Calculated properties

1. Cu$_4$Si (No. 87): r2SCAN CIE L* 77, a* value 11, color parameter b* 1, metric chroma C*$_{ab}$ 11
2. PtMg$_2$LaSi (No. 107): r2SCAN elastic shear modulus 36.9 GPa, elastic modulus (E) 95.7 GPa, Poisson ratio (ν) 0.30, theoretical density 6.33 g cm⁻³, inverse volume compressibility 78.9 GPa, universal anisotropic index 0.18
3. LiAg2Br2Cl (Cmc21): r2SCAN+rVV10 effective hole mass parallel to a 1.6 m_e, b-axis hole effective mass 1.6 m_e, hole mass parallel to the c-axis 3.6 m_e
4. Fe$_2$TaTi (No. 123): r2SCAN formation energy from the elements -0.14 eV per atom
5. SnAg$_2$NaCl$_8$ (No. 10): HSE06 largest magnitude of the magnetisation integrated over one Ag-centred atomic sphere 0.21 Bohr magnetons, largest magnitude of the magnetisation integrated over one Cl-centred atomic sphere 0.16 Bohr magnetons
6. cubic Laves phase Ni$_2$Pu: r2SCAN volume-normalised absorption cross-section of a small spherical particle in water over 400–700 nm 11 μm²/μm³, volume-normalised absorption cross-section of a small spherical particle in water over 700–1350 nm 3.1 μm²/μm³
7. TiHf$_2$Si$_2$ (No. 127): r2SCAN main component V$_{zz}$ of the EFG tensor at Hf -2.59 ×10²¹ V/m², Hf quadrupolar asymmetry parameter η$_Q$ 0.98, magnitude of C$_Q$(Hf) 211 MHz, maximum hafnium nuclear quadrupole resonance (NQR) frequency 40.6 MHz, main component V$_{zz}$ of the EFG tensor at Ti 0.29 ×10²¹ V/m², Ti quadrupolar asymmetry parameter η$_Q$ 0.00
8. Cs2PaOI5 (I4mm): r2SCAN+rVV10 average Cs Bader charge 0.85 e, average Pa Bader charge 2.42 e, average O Bader charge -1.04 e, average I Bader charge -0.62 e
9. Ru$_2$LaSiC (No. 63): r2SCAN real part ε$_1$ of the complex permittivity for 633 nm light 2.4, imaginary relative permittivity (2nk) at 633 nm 19
10. Ag2WS4 (P-42m): r2SCAN+rVV10 shifted to the HSE06 gap real part of the refractive index at 589 nm with the electric field perpendicular to c 2.73, refractive index at 589 nm for light polarized along c 2.76
11. In$_4$SrBa$_8$N (No. 87): r2SCAN ρ × λ (worst axis) 71.7 ×10⁻¹⁶ Ω m²
12. C$_5$H$_9$LiO$_2$ (No. 14): r2SCAN+rVV10 elastic shear modulus 6.1 GPa, elastic modulus (E) 15.8 GPa, Poisson ratio (ν) 0.30, theoretical density 1.25 g cm⁻³, inverse volume compressibility 12.7 GPa, universal anisotropic index 0.88
13. ZrTiAg4 (P4/mmm): r2SCAN volume 18.0 Å3/atom
14. Pu$_2$Ac$_2$O$_7$ (No. 227): r2SCAN+U average Ac Bader charge 2.29 e, average Pu Bader charge 2.43 e, average O Bader charge -1.35 e
15. CdP2 (Pna21): r2SCAN shifted to the HSE06 gap RI (long-wavelength limit) 2.89, high-frequency dielectric constant 8.34, RI at 589 nm 3.25, birefringence in the long-wavelength limit 0.079, birefringence (λ = 589 nm) 0.115, direct optical absorption onset E$_{onset}$ at 1 μm⁻¹ 2.48 eV; vs measured: CdP2 (P43212): refractive index = 3.422 (single crystal, at 632.8 nm, in the basal plane, 293 K); CdP2 (tetragonal): electronic permittivity = 7.7 (single crystal, along c, 300 K, infrared reflectivity oscillator fit)
16. Rh6Pt (C2/m): r2SCAN elastic constant C$_{11}$ 478 GPa, elastic constant C$_{12}$ 205 GPa, elastic constant C$_{13}$ 161 GPa, elastic constant C$_{22}$ 440 GPa, elastic constant C$_{23}$ 204 GPa, elastic constant C$_{33}$ 479 GPa
17. MnCuNa$_2$I$_6$ (No. 146): r2SCAN+U+rVV10 ρ × λ (worst axis) 490 ×10⁻¹⁶ Ω m², transport spin polarization 100 %
18. SrPdPtBi2 (P21/m): r2SCAN+rVV10 volume 25.1 Å3/atom
19. Ag$_4$SbTe$_4$ (No. 12): r2SCAN+rVV10 CIE L* 76, a* value -3, color parameter b* -6, metric chroma C*$_{ab}$ 7
20. C$_{18}$H$_{15}$N$_3$O (No. 4): r2SCAN+rVV10 average C Bader charge 0.09 e, average H Bader charge 0.07 e, average O Bader charge -1.16 e, average N Bader charge -0.53 e
21. Sr4PbPt4O11 (P-1): r2SCAN O 2p orbital occupancy per atom 5.0, occupied O 2p band centre relative to the VBM -3.27 eV
22. Sn$_2$MgLa (No. 123): r2SCAN ρ × λ (worst axis) 15.3 ×10⁻¹⁶ Ω m²
23. Rb2Zr(IO3)6 (R-3): r2SCAN pressure derivative of the band gap -76.5 meV/GPa, calculated band-gap deformation potential dE_g/d ln V 2.00 eV, calculated logarithmic volume derivative of the minimum direct bandgap 0.76 eV, inverse volume compressibility 26.1 GPa
24. VTi$_2$MgO$_6$ (No. 146): r2SCAN+U magnitude of C$_Q$(V) 1.46 MHz, maximum vanadium nuclear quadrupole resonance (NQR) frequency 0.312 MHz
25. BeCaPF (No. 129): r2SCAN effective hole mass parallel to the ab plane 0.34 m_e, hole mass parallel to the c-axis 44 m_e
26. GaZnSrGe$_2$ (No. 119): r2SCAN Drude plasma frequency 4.95 eV, RMS Fermi velocity 9.03 ×10⁵ m/s, ρ$_{0λ}$ product 19.6 ×10⁻¹⁶ Ω m², smallest principal plasma frequency 2.81 eV, ħω_p (max) 5.73 eV, best-axis ρλ 15.6 ×10⁻¹⁶ Ω m²
27. PbCs$_2$I$_4$ (No. 12): r2SCAN+rVV10 b-axis hole effective mass 0.86 m_e, effective hole mass parallel to a 1.1 m_e, effective hole mass along the ab-plane normal 21 m_e
28. AuPtCa$_2$N (No. 123): r2SCAN formation energy from the elements -0.83 eV per atom
29. Sn$_3$LuEu$_4$S$_{12}$ (No. 26): r2SCAN Eu 5d partial density of states at the Fermi level per eV per Eu atom 0.033, Eu 4f partial density of states at the Fermi level per eV per Eu atom 3.87, Lu 5d partial density of states at the Fermi level per eV per Lu atom 0.025, Lu 4f partial density of states at the Fermi level per eV per Lu atom 0.00, Sn 5s partial density of states at the Fermi level per eV per Sn atom 0.022, Sn 5p partial density of states at the Fermi level per eV per Sn atom 0.005
30. Bi2ZrF11 (Ibam): r2SCAN volume 15.7 Å3/atom
31. Au$_5$Cu$_3$ (No. 65): r2SCAN avg. Im ε$_{inter}$ for λ from 800 to 2500 nm 17
32. CoTeBr (No. 160): r2SCAN+rVV10 shifted to the HSE06 gap RI (long-wavelength limit) 2.92, high-frequency dielectric constant 8.51, RI at 589 nm 3.33, birefringence in the long-wavelength limit 0.510, birefringence (λ = 589 nm) 0.673, direct optical absorption onset E$_{onset}$ at 1 μm⁻¹ 2.56 eV